aragonite-type SrCO$_3$ by BEEF-vdW → isotropic shear modulus 27.9 GPa, isotropic Young's modulus 71.2 GPa, isotropic Poisson's ratio 0.277, elastic constant C11 66.8 GPa, elastic constant C12 25.5 GPa, elastic constant C13 34.8 GPa [experimental value: shear modulus 31 GPa (Brillouin scattering)]